Computed values

crystal  symmetry  system  theory  result  measured
WNiP2  P63/mmc, #194  -  DFT-LDA  formation enthalpy -0.59 eV atom⁻¹  -
cubic ScN  -  +3% uniaxial deformation along [111]  GGA-PBEsol  volume 11.4 Å³ per atom  unstrained ScN (Fm-3m): volume = 10.94 Å³/atom (diffraction)